* ordered Ga1.5Al0.5O3 (Cm, monoclinic), +1.6% biaxial strain in the (001) plane: PBE+D3(BJ) calculated smallest valence-to-conduction band gap at the same k-point 2.628 eV; vs measured: Ga1.5Al0.5O3 (alloy, monoclinic beta, C2/m): band gap 5.15 eV (film, XPS energy loss onset)